First-principles data

Q: What does PET-OMat-S (machine-learned potential) give for KCo2Se2 in I4/mmm?
A: The volume is 20.2 Å³/atom.

Task: estimate the DFT-PBEsol result for Ag2Cu5 in I4/mmm.
Answer: volume 12.9 Å³/atom

Measurements on Al2 C6 Cl10 N2 S4 (P-1) at ambient pressure find a volume of 22.63 Å³/atom (293 K, diffraction).
Task: estimate the HSE06+D3(BJ) result for Al2 C6 Cl10 N2 S4 in #2 (at 0.5 GPa).
Answer: volume 20.9 Å³/atom

Task: estimate the r2SCAN+D3(BJ) result for CuGaTe2 (copper gallium telluride) in #6.
Answer: volume 26.0 Å³/atom

Task: estimate the DFT-r2SCAN result for TaCrW2C3 in R3m.
Answer: volume 11.0 Å³/atom

Task: estimate the PET-OMat-S+D3(BJ) (machine-learned potential) result for C12H24N2S2 in P-1 (at 1.5 GPa).
Answer: volume 8.0 Å³/atom

Task: estimate the PET-OMat-S (machine-learned potential) result for Cu2 Sn1 Te3 in #8 (atomic ordering with Imm2 symmetry).
Answer: volume 29.4 Å³/atom

Task: estimate the DFT-PBEsol result for Ge1 Sn11 in #157.
Answer: volume 33.7 Å³/atom

Q: What does MACE-MPA-0 (machine-learned potential) give for Pb1 Te3 in #129?
A: The volume is 34.0 Å³/atom.

Q: What does MACE-MPA-0 (machine-learned potential) give for MnFe4 in C2/m (+1.2% biaxial strain in the (001) plane)?
A: The volume is 11.7 Å³/atom.

Q: What does DFT-PBEsol give for UCuSn in P63/mmc (+2% biaxial strain in the (0001) plane)?
A: The volume is 19.5 Å³/atom.

Task: estimate the PET-OMAD-S (machine-learned potential) result for In1 Lu1 Sn2 in #129.
Answer: volume 24.1 Å³/atom

Task: estimate the rev-vdW-DF2 result for Hf3 Se7 Ta1 Te1 in #156.
Answer: volume 24.7 Å³/atom

Task: estimate the DFT-r2SCAN result for B7 N1 P6 in #119 (under biaxial strain of -1.5% in the (001) plane).
Answer: volume 10.5 Å³/atom

Q: What does rev-vdW-DF2 give for Br2 H2 Se2 Ti1 Zr1 in #160 (under biaxial strain of -1.5% in the (0001) plane)?
A: The volume is 17.5 Å³/atom.

Task: estimate the DFT-PBEsol result for Al3 Ga1 P4 in #215.
Answer: volume 20.4 Å³/atom

Task: estimate the OFR2 result for Mo1 Nb7 in #139.
Answer: volume 17.3 Å³/atom

Q: What does DFT-PBEsol give for C2 Cu4 Ge1 Sc2 Si1 in #38?
A: The volume is 13.1 Å³/atom.

Task: estimate the DFT-r2SCAN result for Pb6 S7 Se2 Te1 Zn4 in #6.
Answer: volume 25.9 Å³/atom

Task: estimate the DFT-PBEsol result for Au1 In3 Pt1 in #10.
Answer: volume 20.9 Å³/atom

Experimentally, unstrained Ba3V2O8 (R-3m) has a volume of 15.70 Å³/atom (diffraction).
Task: estimate the DFT-PBEsol result for palmierite-type barium orthovanadate ([1-100] axis strained uniaxially by +0.5%).
Answer: volume 15.5 Å³/atom

Experimentally, Ga2O3 (C2/m) has a volume of 10.44 Å³/atom (273 K, diffraction).
Task: estimate the DFT (LDA) result for Ga2O3 (gallium oxide) in #60.
Answer: volume 9.3 Å³/atom

Experimentally, BiSbO4 (C2/c) has a volume of 12.86 Å³/atom (293 K, diffraction).
Task: estimate the CHGNet 0.3.0 (machine-learned potential) result for BiSbO4 (bismuth antimonate) in #65.
Answer: volume 14.7 Å³/atom

Q: What does MEAM (force field) give for Fe1 Mn1 in #65 (under biaxial strain of -2.4% in the (010) plane)?
A: The volume is 11.9 Å³/atom.

Task: estimate the rSCAN result for Al1 Po2 Tl1 in #140.
Answer: volume 34.1 Å³/atom

Task: estimate the HSE12s result for AlB2 (aluminum diboride) in #191.
Answer: volume 8.4 Å³/atom

Task: estimate the DFT-HSE06 result for As1 S1 Ta1 in #71.
Answer: volume 17.3 Å³/atom

Q: What does PET-MAD-S 1.6 (machine-learned potential) give for Bi2 Ga1 In1 in #12 (under biaxial strain of +2.4% in the (001) plane)?
A: The volume is 28.9 Å³/atom.

Q: What does DFT-r2SCAN give for B2 Ga1 La1 O6 in #148?
A: The volume is 11.0 Å³/atom.

Task: estimate the DFT-r2SCAN result for Cu2GeTe3 (copper germanium telluride) in #44 ([001] axis strained uniaxially by +1%).
Answer: volume 26.9 Å³/atom

Task: estimate the HSE06+D3(BJ) result for C3HClTe3 in #14.
Answer: volume 21.5 Å³/atom

Q: What does DFT-PBEsol give for GeSe2 (germanium diselenide) in #122 (under biaxial strain of +1.6% in the (001) plane)?
A: The volume is 27.0 Å³/atom.